Calculated properties

briartite (Cu2FeGeS4) was studied in PBEsol (remark: not the ground state), where its net spin moment equals 0.5 μB/atom.
Within rev-vdW-DF2, K2TaNbO6 (space group P4/mmm) (at 8 GPa) is found to have an atomic volume of 12 Å³/atom.
Within GLLB-SC, sodium hexafluoroantimonate (NaSbF6) (space group Fm-3m) (remark: doubtful: the pseudopotential, basis or grid may have caused an error) is found to have an electron effective mass m* of 2.52 m_e.
Within PBE, Al2NiCu (space group Fm-3m) is found to have an atomic volume of 13 Å³/atom.
BaAlSiH (space group P3m1) was studied in PBEsol+D3(BJ), where its min. optical phonon freq. at Γ (imag. as negative) equals 158.1 cm⁻¹.
MnFe3 (space group P4/mmm) was studied in rSCAN, where its electronic DOS in a window of about ±0.2 eV centered on the Fermi energy equals 0.629 states/eV per atom, its mean carrier speed at the Fermi energy equals 3.166 10⁵ m/s, its spin polarization near EF equals 30.88 % and its maximum site-projected spin moment equals 2.549 μ_B.
HfZrGe2O8 (space group I-4) was studied in SevenNet-0 (machine-learned potential), where its atomic volume equals 11 Å³/atom.
Within MACE-MPA-0 (machine-learned potential), CaZrIr6Si4 (space group P6/mmm) is found to have an atomic volume of 16 Å³/atom.
Within LDA, CdZnO2 (space group P3m1) (-0.75% biaxial strain in the (0001) plane) (remark: without LO-TO splitting) is found to have a highest Γ-point phonon frequency of 570 cm⁻¹.
cristobalite-type boron phosphate (space group I-4) (-1.6% biaxial strain in the (001) plane) was studied in HSE06@PBE, where its computed band gap Eg equals 9.5 eV.
B3P2As (space group Cmc21) was studied in LDA, where its computed lowest direct band-gap energy E_dir equals 1.242 eV.
Within LDA, Pd3Fe (space group Pm-3m) (on the lattice of Ni3Fe) is found to have an electronic DOS in a window of about ±0.2 eV centered on the Fermi energy of 1.064 states/eV per atom, a mean carrier speed at the Fermi energy of 3.041 10⁵ m/s, a spin polarization near EF of -45.29 % and a maximum site-projected spin moment of 2.573 μ_B. As measured, unstrained Pd3Fe (Cu3Au (L1_2) type, ordered, Pm-3m) has an ordered moment of 3 μB (for Fe, extrapolated to 0 K, neutron diffraction and magnetization).
PbNbO3 (space group Pm-3m) was studied in r2SCAN, where its electronic DOS in a window of about ±0.2 eV centered on the Fermi energy equals 0.396 states/eV per atom.
Within r2SCAN, SnSiO4 (space group Fmmm) (remark: doubtful) is found to have a ΔEf of -2.1 eV atom⁻¹.
chromium(II) fluoride (CrF2) (space group P2_1/c) (-1.2% biaxial strain in the (100) plane) was studied in PBE+D3(BJ), where its atomic volume equals 13 Å³/atom. Measurements on unstrained CrF2 (P21/c) find a volume of 12.96 Å³/atom (diffraction).
Within optB86b-vdW, Sn5Ge3 (space group P-43m) is found to have an electronic DOS in a window of about ±0.2 eV centered on the Fermi energy of 0.061 states/eV per atom.